With r²SCAN, from the optical spectrum, we obtain for hexagonal ZnCaSi (P63/mmc) an intraband plasma frequency of 1.56 eV.
With r²SCAN, from the optical spectrum, we obtain for orthorhombic WSrO2N (Pmma) an intraband plasma frequency of 4.38 eV.
With r²SCAN, from the optical spectrum, we obtain for tetragonal Co2ScGe2 (I4/mmm) an intraband plasma frequency of 3.15 eV.
Calculations on rhombohedral Lu2Te (R-3m) with r²SCAN+rVV10, from the optical spectrum yield an intraband plasma frequency of 3.32 eV.
With r²SCAN, from the optical spectrum, we obtain for NbSiSb (P4/nmm) an intraband plasma frequency of 2.42 eV.
Calculations on rhombohedral Pt9Pd6P2 (R-3) with r²SCAN, from the optical spectrum yield an intraband plasma frequency of 3.11 eV.
With r²SCAN, from the optical spectrum, we obtain for tetragonal In7Ir2Ca (I4/mmm) an intraband plasma frequency of 5.35 eV.
Calculations on hexagonal RuScSi (P-62m) with r²SCAN, from the optical spectrum yield an intraband plasma frequency of 2.48 eV.
Calculations on trigonal HfBr2 (P-3m1) (wavelength: 633, thickness: 10) with r²SCAN, from the optical spectrum yield an intraband plasma frequency of 3.23 eV.
With r²SCAN, from the optical spectrum, we obtain for tetragonal Ir5TiScP2 (P4/mmm) an intraband plasma frequency of 3.51 eV.
With r²SCAN+D4, from the optical spectrum, we obtain for hexagonal Zr2Se (P63/mmc) an intraband plasma frequency of 1.89 eV.
Calculations on BaCd5Zn2 (Immm) with r²SCAN, from the optical spectrum yield an intraband plasma frequency of 5.32 eV.
Calculations on YBCO (Ba2YCu3O7) (wavelength: 633, thickness: 10) with PBEsol, from the optical spectrum yield an intraband plasma frequency of 3.19 eV. When it is measured, the plasma energy is 3.1 eV (300 K, optical reflectance and EELS).
With PBEsol, from the optical spectrum, we obtain for hexagonal Zn3CdSr2 (P-6m2) (wavelength: 555, thickness: 10) an intraband plasma frequency of 5.56 eV.
Calculations on AgTe3 (Im-3m) with r²SCAN, from the optical spectrum yield an intraband plasma frequency of 6.69 eV.
Calculations on trigonal Cu2SrKP2 (P-3m1) with r²SCAN+rVV10, from the optical spectrum yield an intraband plasma frequency of 3.70 eV.
With r²SCAN, from the optical spectrum, we obtain for Li2Zr5Se8 (C2/m) an intraband plasma frequency of 3.50 eV.
With r²SCAN, from the optical spectrum, we obtain for Li2In3Al (Pmma) an intraband plasma frequency of 5.55 eV.
Calculations on tetragonal Bi2NaK (P4/mmm) with r²SCAN+rVV10, from the optical spectrum yield an intraband plasma frequency of 6.83 eV.
Calculations on monoclinic Pt2MgCa3 (P21/m) with r²SCAN+rVV10, from the optical spectrum yield an intraband plasma frequency of 3.19 eV.
Calculations on tetragonal InTl2Li2 (I4/mmm) with r²SCAN, from the optical spectrum yield an intraband plasma frequency of 6.47 eV.
Calculations on orthorhombic BiK (Pmma) with r²SCAN, from the optical spectrum yield an intraband plasma frequency of 3.07 eV.
With r²SCAN, from the optical spectrum, we obtain for 2H-TaS2 an intraband plasma frequency of 3.08 eV. Measurements on it find a plasma energy of 2.98 eV (single crystal, in the basal plane, in-plane reflectivity).
With r²SCAN, from the optical spectrum, we obtain for tetragonal Pd4As (P-421c) an intraband plasma frequency of 3.36 eV.
With r²SCAN, from the optical spectrum, we obtain for tetragonal Pd2MgLiSb2 (I-42d) an intraband plasma frequency of 6.29 eV.
With r²SCAN, from the optical spectrum, we obtain for tetragonal BiIn (P4/nmm) an intraband plasma frequency of 4.08 eV.
Calculations on hexagonal Hg2Sr (P6/mmm) with r²SCAN, from the optical spectrum yield an intraband plasma frequency of 4.63 eV.
With r²SCAN, from the optical spectrum, we obtain for monoclinic WOBr2 (C2/m) an intraband plasma frequency of 3.36 eV.
With r²SCAN, from the optical spectrum, we obtain for cubic TiZrN2 (Fd-3m) an intraband plasma frequency of 7.02 eV.
Calculations on orthorhombic NbZrC (Pnma) (wavelength: 450, thickness: 10) with PBEsol, from the optical spectrum yield an intraband plasma frequency of 3.31 eV.
With r²SCAN, from the optical spectrum, we obtain for cubic Ru3NbC (Pm-3m) an intraband plasma frequency of 4.28 eV.
Calculations on cubic PbPd (Pm-3m) (wavelength: 800, thickness: 10) with PBEsol, from the optical spectrum yield an intraband plasma frequency of 7.22 eV.